[DFT-PBE] trigonal HgZnO2 [P3m1], (11-20)-oriented surface, 6.8 Å film: calculated band gap = 1.2 eV
[DFT-PBE] trigonal ZrTa2C3 [P-3m1]: density of states within about 0.2 eV of the Fermi energy = 0.283 states/eV per atom
[DFT (LDA)] tetragonal CoNiSi4 [P4/nmm], indium replacing silicon (InSi) (next to 4 Co), 1 in 32: density of states within about 0.4 eV of the Fermi energy = 0.210 states/eV per atom
[MACE-MPA-0 (machine-learned potential)] orthorhombic Al2O3 [Pbcn]: cell volume per atom = 9 Å3/atom [experimental value: Al2O3 (R-3c): volume = 8.47 Å³/atom (300 K, diffraction)]
[BLYP] ThSi2-type BaGe2 [I41/amd], (110)-oriented surface, 6.7 Å film: calculated band gap = 0.0 eV [experimental value: bulk BaGe2 (orthorhombic, Pnma): band gap = 1.0 eV]
[DFT-HSE06] wurtzite CdTe [P63mc], (10-10) surface, 8.1 Å film: ionization potential (IP) = 5.8 eV [experimental value: CdTe (F-43m): ionisation energy = 5.78 eV]
[DFT-PBEsol] Si, (111)-oriented surface, 15.7 Å film, hydrogen-capped: ionization potential (IP) = 4.7 eV
[r2SCAN+D3(BJ)-ATM] rhombohedral Cs4SnGeI12 [R-3m]: cell volume per atom = 43 Å3/atom